First-principles data

According to r²SCAN, LiNaNb2Se6 (Amm2) has an electron effective mass m* of 0.73 m_e.
According to PBE0, rock-salt calcium oxide has a calculated electronic band gap of 6.0 eV. Experiment gives CaO (Fm-3m) a band gap of 6.9 eV (rocksalt).
According to rVV10, a two-dimensional (2D) nanosheet of PbSnSe2 has a calculated electronic band gap of 0.2 eV.
According to r2SCAN+rVV10, chromium dioxide (R3m) has a median of the optical transition energies of 2.681 eV.
According to PET-OMat-S (machine-learned potential), Nb2IrPtSi2 (Pmc21) (m/n superlattice, m = 1, n = 1) has a compression modulus of 228 GPa.
According to HISS, a sheet of NiO2 (two layers, turned 180°, O over Ni) has an electron affinity (EA) of 6.9 eV.
According to r²SCAN, MoPt2-type VPt2 has a compression modulus of 270 GPa.
At the GGA-PBEsol level, CsRbCaMgSb2 (Pm) (m/n superlattice, m = 2, n = 2) shows a compression modulus of 20 GPa.
At the r2SCAN+rVV10 level, hexagonal titanium diboride (remark: doubtful: it includes the strain energy of another functional's geometry) shows a formation energy from the elements of -1.1 eV atom⁻¹. When it is measured, the formation enthalpy is -323.9 kJ/mol, or -1.119 eV/atom.
At the MS1 level, Ir2PtNi (I-4m2) (remark: doubtful: it includes the strain energy of another functional's geometry) shows a formation energy from the elements of 0.0 eV atom⁻¹.
At the PET-OMat-S (machine-learned potential) level, Zr2Fe3W (R-3m) shows a formation energy from the elements of -0.2 eV atom⁻¹.
According to HSE, Ti2Si (P4/nmm) has a c33 of 317.4 GPa, a c44 of 86.07 GPa and a polycrystalline Poisson's ratio ν (Hill average) of 0.373.
At the WC level, Mg4ZnHgAs4 (P3m1) (m/n superlattice, m = 1, n = 1) shows a formation energy from the elements of -0.5 eV atom⁻¹.
According to rSCAN, ordered Si0.5Ge0.5S2 (I-4) (m/n superlattice, m = 1, n = 1) has an electron effective mass m* of 0.91 m_e.
According to mBEEF, gadolinium tantalate (P2/c) has a maximum atom-resolved spin moment of 6.823 μB.
At the r²SCAN level, ordered MoAs0.5P0.5 (Pmm2) (m/n superlattice, m = 1, n = 1) shows a cell volume per atom of 15 Å³ per atom.
At the PET-OMAD-S (machine-learned potential) level, Hf2OsIn3 (P63/mmc) shows a compression modulus of 138 GPa.
According to r²SCAN, IrSi2 (C2/m) has a formation energy from the elements of -0.5 eV atom⁻¹.
At the GGA-PBEsol level, Fe2CoNi4W (P4/mmm) (1 + 1 superlattice) shows a magnetization M of 0.8 μ_B/atom.
According to r²SCAN, molybdenum monoboride (I41/amd) has an a-axis length of 3.115 Å, a unit-cell parameter c of 16.97 Å, a mass density of 8.613 g/cm3, a mean NN distance of 2.089 Å and a mean bond length at the Mo site for 7-fold coordination of 2.346 Å. As measured, MoB (I41/amd) has a = 3.12, c = 17 Å (Bg) and a density of 8.8 g/cm³ (α).
According to r2SCAN-L, YAgGe (P63/mmc) (remark: doubtful: it includes the strain energy of another functional's geometry) has a formation energy from the elements of -0.6 eV atom⁻¹.
According to HSE, TiGeO4 (P21) (m/n superlattice, m = 4, n = 4) has an electron effective mass m* of 1.40 m_e.
According to r²SCAN, Mg2Y3Zn (P-3m1) has an average DOS within approximately ±0.4 eV of the Fermi level of 0.895 states/eV per atom.
At the r²SCAN level, SrNiCu2 (R3m) shows an a-axis length of 4.139 Å, a unit-cell parameter c of 15.44 Å, a mass density of 5.944 g/cm3, a mean NN distance of 2.525 Å and a mean bond length at the Cu site for 6-fold coordination of 2.427 Å.
At the HSE level, SrLiCuO2 (P-4m2) (m/n superlattice, m = 2, n = 2) shows a mass density of 4.417 g/cm3, a mean NN distance of 1.949 Å, an a-axis length of 5.382 Å, a unit-cell parameter c of 9.868 Å, a mean bond length at the Cu site for 2-fold coordination of 1.843 Å and a mean bond length at the Li site for 2-fold coordination of 1.808 Å.
At the r2SCAN+SOC level, CaIrPtSi2 (P4/nmm) (remark: doubtful: it includes the strain energy of another functional's geometry) shows a formation energy from the elements of -1.0 eV atom⁻¹.
At the GGA-PBEsol level, MgAgHf2Zr2Pd2 (P4mm) (m/n superlattice, m = 1, n = 1) shows an average DOS within approximately ±0.4 eV of the Fermi level of 0.534 states/eV per atom.
At the HSE12s level, Sc4SbAsS2 (R-3m) (m/n superlattice, m = 1, n = 1) shows a cell volume per atom of 20 Å³ per atom.
According to vdW-DF3-opt1, Ti (P6/mmm) has an average DOS within approximately ±0.4 eV of the Fermi level of 1.145 states/eV per atom.
According to PBEsol+DMFT, MnCrB2 (I-4m2) (m/n superlattice, m = 1, n = 1) has a highest long-lived on-site d-electron moment in the paramagnetic (PM) phase of 1.038 μB, a largest instantaneous d-shell moment m_inst of 2.123 μB and a ratio of the quasiparticle effective mass to the band mass of 2.261.
At the PET-MAD-S 1.6 (machine-learned potential) level, barium pernitride (C2/c) shows a formation energy from the elements of -0.7 eV atom⁻¹. When it is measured, the formation enthalpy is -172 kJ/mol.
According to GGA-PBEsol, ZnCdSb2P2 (Pm) (m/n superlattice, m = 2, n = 2) has an average DOS within approximately ±0.4 eV of the Fermi level of 0.345 states/eV per atom.